Calculated properties

[r2SCAN] F6Li2Sn (P-31m, No. 162), uniaxial [11-20] strain of +1%, laterally clamped: calculated Eg = 6.29 eV
[SevenNet-0 (machine-learned potential)] AlGaNP (Pmm2, No. 25): atomic volume = 15.7 Å^3/atom
[PBEsol] ordered CsO3Br0.5Cl0.5 (Cm, No. 8): hole effective mass (harmonic mean over directions) = 2.529 mₑ
[PBEsol] MoNi2Sn (Fm-3m, No. 225), biaxially strained by +1.5% in the (001) plane, cell otherwise fixed: mean NN distance = 2.647 Å, shortest Ni–X distance (X in the first shell) = 2.647 Å, longest Ni–X distance (X = first-shell neighbor) = 2.647 Å
[PBEsol] K2O5Si2 (I41/a, No. 88), biaxially strained by +2% in the (110) plane, cell otherwise fixed: half-trace of the in-plane stress tensor (compression negative) = 2.547 GPa
[SevenNet-0 (machine-learned potential)] AuSb2 (Fm-3m, No. 225): elastic tensor component C11 = 85.08 GPa, elastic tensor component C12 = 67.57 GPa, elastic tensor component C44 = -13.30 GPa
[PBEsol] wurtzite SiGe (P63mc), -1.5% uniaxial strain along [1-100] (remark: doubtful: the gap is so narrow that the bands may be crossed or inverted): calculated lowest direct band-gap energy E_dir = 0.410 eV
[r2SCAN] ordered Ca2Sb0.5As0.5 (I4mm, No. 107): lattice constant a = 4.671 Å, length of lattice vector c = 16.29 Å, ρ_calc = 3.335 g/cm^3, mean NN distance = 3.083 Å
[GFN1-xTB (tight binding)] Ga3AlN4 (P3m1): atomic volume = 12.8 Å^3/atom
[PET-OMat-S (machine-learned potential)] In3Sc2AlN6 (P31m): E_f = -0.76 eV atom⁻¹
[LDA] BiNiSc (F-43m, No. 216), lattice parameters set to ScNiSb values: max. atomic spin moment ms = 0.000 μ_B, Hill-averaged shear modulus GH = 71.79 GPa, Young's modulus (Voigt–Reuss–Hill average) = 185.1 GPa, elastic tensor component C11 = 260.7 GPa, elastic tensor component C12 = 88.94 GPa
[PW91] shandite-type Ni3Pb2Se2 (R-3m), +1.5% biaxial strain in the (10-10) plane: atomic volume = 19.7 Å^3/atom [experiment: unstrained Ni3Pb2Se2 (R-3m): volume = 18.59 Å³/atom (diffraction)]
[PBE] ordered Ga0.5Al0.5N (P3m1, No. 156): Hill-averaged shear modulus GH = 112.6 GPa, Young's modulus (Voigt–Reuss–Hill average) = 279.9 GPa, elastic tensor component C11 = 345.0 GPa, elastic tensor component C12 = 117.0 GPa, elastic tensor component C13 = 82.98 GPa
[r2SCAN] GaInTe4Zn (C2, No. 5), -3% (001) biaxial strain (remark: doubtful): electron band mass = 0.24 mₑ
[r2SCAN] α-Zr (remark: doubtful): mean magnitude of the group velocity on the Fermi surface = 3.529 10⁵ m/s
[optB88-vdW] GeSi5 (P3m1, No. 156), biaxially strained by +2.25% in the (0001) plane, cell otherwise fixed (remark: without LO-TO splitting): ω_max(Γ) = 479 1/cm
[PBEsol] S5Ta2 (Pbam, No. 55): calculated lowest direct band-gap energy E_dir = 0.565 eV
[PBEsol] AgAl9CuIr (P4mm, No. 99), +0.75% (001) biaxial strain: lattice strain Δd/d0 of the (001) planes = -0.720 %
[PBEsol] MgMnO8Ti4 (F-43m, No. 216): E_f = -2.76 eV atom⁻¹
[PBE] RuSi4Ti (R-3m, No. 166): D(E) averaged from about 0.2 eV below to about 0.2 eV above EF = 0.381 states/eV per atom
[PBE] C4MoTi2Zr (C2/m, No. 12): D(E) averaged from about 0.2 eV below to about 0.2 eV above EF = 0.346 states/eV per atom
[HSE06] ordered Cd0.6Hg0.4S (I-4m2, No. 119): calculated lowest direct band-gap energy E_dir = 1.369 eV
[r2SCAN] Sr2TiSnO6 (Fm-3m): ρ_calc = 5.719 g/cm^3, mean NN distance = 2.134 Å, lattice constant a = 7.982 Å, ⟨dNN⟩ (Ti site, 6-fold coordination) = 1.952 Å
[PBE] MnN (I-4m2, No. 119), -0.75% (001) biaxial strain: lattice strain Δd/d0 of the (001) planes = 1.049 %